Benchmark for NaCd4As3 (R-3m)

Lattice constant c
- expt.: 33.681 Å (200 K, diffraction)
- calculated, r²SCAN: 34 Å

Lattice constant a
- expt.: 4.455 Å (200 K, diffraction)
- calculated, r²SCAN: 4.474 Å

Volume
- expt.: 24.12 Å³/atom (200 K, diffraction)
- calculated, GGA-PBEsol: 23.83 Å³/atom
- calculated, PET-OMAD-S (machine-learned potential): 23.92 Å³/atom
- calculated, r2SCAN+D3(BJ): 23.86 Å³/atom
- calculated, HSE: 24.8 Å³/atom
- calculated, r²SCAN: 24.56 Å³/atom
- calculated, GGA-PBE: 25.37 Å³/atom